Calculated properties

TiMoN (space group P4/nmm, tetragonal), at the lattice parameters of HfMoN by HSE06 => density of states within about 0.2 eV of the Fermi energy 0.446 states/eV per atom
ScGaAl3N5 (space group Imm2) by r2SCAN => volumetric mass density 3.883 g/cm^3, mean NN distance 1.927 Å, unit cell dimension a 3.174 Å, lattice parameter b 3.175 Å, c 22.55 Å, average distance from the Sc site to its 4 nearest neighbors 2.067 Å
WMoTiC3 (space group P-6) by PET-OMat-S (machine-learned potential) => mean atomic volume 10 A^3/atom
Sr2TeBr2 (space group P-3m1) by r2SCAN+D3(BJ) => mean atomic volume 35 A^3/atom
Y2IrIn (space group P4/mmm) by r2SCAN => mean atomic volume 23 A^3/atom
HfTiMoPt (space group I4/mmm) by PBEsol => vL (polycrystal) 4.589 km s⁻¹, polycrystalline transverse sound velocity 2.179 km s⁻¹, Debye characteristic temperature from elastic data 286.8 K
RuO2 (space group Pnnm, orthorhombic), at the lattice parameters of RuN2 by TM => density of states within about 0.4 eV of the Fermi energy 0.627 states/eV per atom
Cs4BeBi2 (space group R-3m) by r2SCAN => volumetric mass density 4.280 g/cm^3, mean NN distance 3.230 Å, unit cell dimension a 6.551 Å, c 30.02 Å, average Bi-site bond length (first coordination sphere) 2.346 Å
CaLa2Zn3 (space group P4/mmm, tetragonal) by SevenNet-0 (machine-learned potential) => formation energy per atom -0.3 eV atom⁻¹
CuZn6 (space group Fm-3m, cubic) by PET-MAD-S 1.6 (machine-learned potential) => formation energy per atom 0.0 eV atom⁻¹
NaScS2 (space group R3m, rhombohedral), at the lattice parameters of NaAlS2 by HSE06+BSE => binding energy of the lowest zero-momentum exciton 0.299 eV, energy of the lowest optically active exciton 2.921 eV, refractive index n at 589 nm with electron-hole interaction 2.924
Rb2V2Br3Cl3 (space group Pm, monoclinic) by HSE06 (remark: not the ground state) => calculated electronic band gap 3.2 eV
MgCdZn2S4 (space group I-42m, tetragonal) by BLYP => harmonic mean of the directional hole effective masses 0.442 m₀, highest phonon frequency at q = 0 for the cell used in the calculation 350.1 cm^-1
TiV5W2 (space group I4/mmm, tetragonal) by PBEsol => ρ(300 K) 20 uOhm cm
Mn3FeNi2Al6 (space group Cmmm, orthorhombic) by r2SCAN => density of states within about 0.4 eV of the Fermi energy 0.469 states/eV per atom, degree of spin polarisation around EF -7.10 %, largest local magnetic moment (spin contribution) 2.860 μ_B
low cristobalite (SiO2), +1% strain applied along the [001] axis by HSE06 => calculated lowest direct bandgap 7.379 eV, strain energy 0.218 meV/atom, tension-positive uniaxial stress 0.510 GPa [experiment: unstrained SiO2 (P42/mnm): optical gap = 8.75 eV (single crystal, 290 K, optical absorption threshold)]
ScZr4TiSi4 (space group P4/m, tetragonal) by PET-OMat-S (machine-learned potential) => bulk modulus B0 123 GPa
majindeite (Mg2Mo3O8) by vdW-DF3-opt2 (remark: doubtful: the cells may differ in a second way, such as a distortion that only some of them made, so their differences needn't come from the stated change) => mean atomic volume 11 A^3/atom [experiment: volume = 10.93 Å³/atom (293 K, diffraction)]
YScAl6 (space group P-6m2) by PET-OMat-S (machine-learned potential) => bulk modulus B0 71 GPa
RuAl2 (space group Fddd), +1.5% uniaxial strain along [010] by LAK => mean atomic volume 14 A^3/atom
Lu2N (space group R-3m) by HSEsol => bulk modulus B0 103 GPa
Cs2GeF2Cl4 (space group I4/mmm), at 1 GPa by PBEsol => ε∞ (isotropic average) 2.778, orientationally averaged refractive index in the long-wavelength limit 1.667, birefringence Δn (ne − no) -0.071
InPS3Se (space group P1, triclinic), -1.5% strain applied along the [001] axis by evGW@r2SCAN => calculated lowest direct bandgap 4.026 eV
Cu2ScInW4O16 (space group C2, monoclinic) by r2SCAN+D3(BJ) => harmonic mean of the directional hole effective masses 2.535 m₀, highest phonon frequency at q = 0 for the cell used in the calculation 873.9 cm^-1, mixing energy relative to CuInW2O8 and CuScW2O8 in the C2/c structure 0.401 meV/atom
Na2SnO3 (space group C2/c, monoclinic) by HSE06 => calculated electronic band gap 3.7 eV
Hf2PtNiGe2 (space group R3m) by LDA => mean atomic volume 17 A^3/atom
BaAl2Se4 (space group Cccm) by r2SCAN => ε∞ (isotropic average) 4.680, orientationally averaged refractive index in the long-wavelength limit 2.163
MoW2Ru9 (space group P-3m1, trigonal) by r2SCAN => lowest q = 0 optical phonon frequency ν_opt (minus sign if imaginary) 95.66 cm^-1
TaCu3 (space group P4/mmm, tetragonal) by EAM (force field) (remark: doubtful) => mean atomic volume 12 A^3/atom
BSeCl (space group Amm2, orthorhombic) by LDA (remark: without LO-TO splitting) => ω_max(Γ) 989 cm^-1
Mg2Pb4Se5Te (space group P3m1, trigonal) by r2SCAN => volumetric mass density 5.519 g/cm^3, mean NN distance 2.774 Å, unit cell dimension a 4.298 Å, c 26.33 Å, average distance from the Pb site to its 4 nearest neighbors 3.014 Å
Pb5SnS2Te4 (space group Pm), -2.4% biaxial strain in the (100) plane by r2SCAN+rVV10 => strain energy 7.111 meV/atom, mean in-plane stress (negative in compression) -1.605 GPa